With PET-OMAD-S (machine-learned potential), we obtain for Ba$_{3}$CaTe$_{4}$ in Cmmm a volume of 39.3 Å3/atom.
Calculations on Au6Sn2BiSb3 in Amm2 with MACE-MPA-0 (machine-learned potential) yield a volume of 24.5 Å3/atom.
With PET-OMat-S (machine-learned potential), we obtain for Cs$_{2}$VI$_{3}$F in Immm (+3% uniaxial strain along [010]) a volume of 39.4 Å3/atom.
With rVV10, we obtain for TiPtS2Se2 in P-3m1 (at 6 GPa) a volume of 18.9 Å3/atom.
Calculations on B4N2PAs in R3m (+0.8% uniaxial strain along [11-20]) with GFN1-xTB (tight binding) yield a volume of 9.3 Å3/atom.
With DFT-r2SCAN, we obtain for K$_{3}$NaMoWO$_{8}$ in P3m1 (+1% uniaxial strain along [11-20]) a volume of 17.1 Å3/atom.
Calculations on Zr$_{4}$In$_{2}$BC in P$\bar{3}$m1 with DFT-PBEsol yield a volume of 18.5 Å3/atom.
With DFT-PBEsol, we obtain for GaAlAsSb in Pmm2 a volume of 25.8 Å3/atom.
With DFT-PBEsol, we obtain for Na$_{2}$YInO$_{4}$ in P2/m a volume of 13.0 Å3/atom.
Calculations on SrCdZn2Sn in Imm2 with r²SCAN+rVV10+SOC yield a volume of 23.1 Å3/atom.
As measured, PtB (P63/mmc) has a volume of 9.91 Å³/atom (diffraction). With r²SCAN+SOC, we obtain for PtB in P6$_{3}$/mmc a volume of 11.0 Å3/atom.
With PET-OMat-S (machine-learned potential), we obtain for CdGa2Se2 in R-3m a volume of 29.4 Å3/atom.
With DFT-PBEsol, we obtain for Ca2La4Ge2ON in I4/mmm a volume of 23.1 Å3/atom.
Calculations on BiAsSe$_{3}$ in R3m with MACE-MPA-0+D3(BJ) (machine-learned potential) yield a volume of 25.2 Å3/atom.
Calculations on Sn$_{4}$GeSeTe$_{4}$ in R3m with DFT-r2SCAN yield a volume of 31.0 Å3/atom.
Calculations on Zn4SeTe3 in P4/mmm with DFT (LDA) yield a volume of 20.8 Å3/atom.
Calculations on MgSc$_{2}$In in Cmcm with r²SCAN+rVV10+SOC yield a volume of 22.2 Å3/atom.
With optB88-vdW, we obtain for Sr$_{4}$Po$_{3}$S in Pm$\bar{3}$m a volume of 37.2 Å3/atom.
Calculations on Ir$_{2}$NiCuAl$_{4}$ in Cmmm with DFT-PBEsol yield a volume of 12.8 Å3/atom.
Calculations on RbIF in I4/mmm with DFT-PBEsol yield a volume of 29.7 Å3/atom.
Calculations on Ta2NbWRu2 in Cmmm with DFT-PBEsol yield a volume of 15.8 Å3/atom.
Calculations on Al5AsSb4 in I-4m2 with DFT-PBEsol yield a volume of 28.0 Å3/atom.
With DFT (LDA), we obtain for MgCuZnCdSe$_{4}$ in I$\bar{4}$ (at 6 GPa) a volume of 21.7 Å3/atom.
With DFT-PBEsol, we obtain for GeSi$_{3}$ in P3m1 (+1.2% biaxial strain in the (0001) plane) a volume of 21.0 Å3/atom.
Calculations on Y$_{2}$CuZnSb$_{2}$O$_{2}$ in P$\bar{4}$m2 with DFT-HSE06 yield a volume of 19.1 Å3/atom.
With TM, we obtain for LiLa$_{2}$AuO$_{2}$Se$_{2}$ in P$\bar{4}$m2 (+1.6% biaxial strain in the (001) plane) a volume of 19.1 Å3/atom.
Calculations on KNaMgTe$_{2}$ in I$\bar{4}$m2 with DFT-r2SCAN yield a volume of 34.0 Å3/atom.
With DFT-HSE06, we obtain for ZrRuTe in F$\bar{4}$3m a volume of 20.4 Å3/atom.
With PET-OMat-S (machine-learned potential), we obtain for AcSBr in P4/nmm a volume of 32.3 Å3/atom.
With DFT-HSE06, we obtain for TlAlPAs in Cm a volume of 24.8 Å3/atom.
Calculations on In$_{2}$Al$_{2}$N$_{3}$As in Pm (-1% biaxial strain in the (001) plane) with DFT-r2SCAN yield a volume of 15.1 Å3/atom.
With SevenNet-l3i5 (machine-learned potential), we obtain for Mo$_{3}$PdSe$_{8}$ in R$\bar{3}$ a volume of 20.2 Å3/atom.